Calculated properties

Q: What does SCAN+rVV10 give for AlN [F$\bar{4}$3m, cubic] (at 9 GPa)?
A: The atomic volume is 10.0 Å3/atom.
Measurements on AlN (P63mc) at ambient pressure find a volume of 10.43 Å³/atom (diffraction).

Q: What does DFT-r2SCAN give for CoAuO$_{2}$ [P6$_{3}$/mmc, hexagonal] (-2.25% uniaxial strain along [0001], other dimensions held)?
A: The strain energy is 8.532 meV per atom and the uniaxial stress (+ tensile, − compressive) is -11.48 GPa.

Task: estimate the DFT-PBEsol result for PtLuLiGe [F$\bar{4}$3m, cubic].
Answer: electron effective mass m* 0.26 m_0

Q: What does DFT-PBEsol give for CrVB$_{4}$ [Pmma, orthorhombic]?
A: The DOS near E$_{F}$ (about ±0.4 eV) is 0.533 states/eV per atom, the spin polarization P close to the Fermi level is 27.07 %, the Voigt–Reuss–Hill shear modulus is 213.8 GPa, the Hill Young's modulus E$_{H}$ is 511.1 GPa, the maximum local spin moment is 0.915 Bohr magnetons and the isotropic Poisson ratio (VRH) is 0.196.